Calculated properties

According to PBE0@PBE, a 2D slab of alpha-GeSe (space group Pnma) (3 layers) has a computed E_g of 2.1 eV. Measurements on GeSe (Pnma) find a band gap of 1.26 eV (nanostructure, 4 layers, diffuse reflectance).
At the HSE06 level, zinc-blende AlN shows a computed E_g of 4.6 eV. When it is measured, the band gap is 5.34 eV (zinc blende, indirect).
According to revPBE, monoclinic InGaAl2O6 (space group Cm) has a computed E_g of 2.8 eV.
According to WC, the (10-10) surface plane of hexagonal CdTe (15.8 Å film) has a computed E_g of 1.1 eV. As measured, CdTe (P63mc) has a band gap of 1.47 eV (film, UV-Vis absorption).
At the HSE06 level, a 2D slab of SnGeSb4Te8 shows a computed E_g of 0.8 eV.
At the HSE06@PBE level, the (1 1 1) surface plane of fluorite CdF2 (space group Fm-3m) (9.5 Å film) shows a computed E_g of 5.1 eV. Experiment gives bulk CdF2 (Fm-3m) a band gap of 8.0 eV (approximate).
At the PBE level, T2-MgAl2C2 shows a computed E_g of 1.7 eV.
According to PBE0@PBE, a 2D slab of 4H-GaSe (2 layers) has a computed E_g of 2.9 eV. Experiment gives GaSe (P63mc) a band gap of 3.0 eV (film, 2 layers, 77 K, scanning tunnelling spectroscopy).
According to PBE0, a sheet of beta-MgCl2 (space group P-3m1) (1 layer) has a computed E_g of 8.1 eV. When bulk MgCl2 (R-3m) is measured, the band gap is 7.5 eV (estimated from Cl K X-ray emission and absorption spectra).
At the PBEsol level, the (010) surface of FeTeS (space group Pmn21) (14.6 Å film) (remark: doubtful) shows a computed E_g of 0.0 eV.
At the PBE level, a slab model of the (100) surface of In (about 8 Å thick, with Ag for the outermost In) shows a computed E_g of 0.0 eV.
At the HSE06 level, the (0 1 0) surface plane of orthorhombic Mg5ZnO6 (space group Cmmm) (12.7 Å film) shows a computed E_g of 3.9 eV.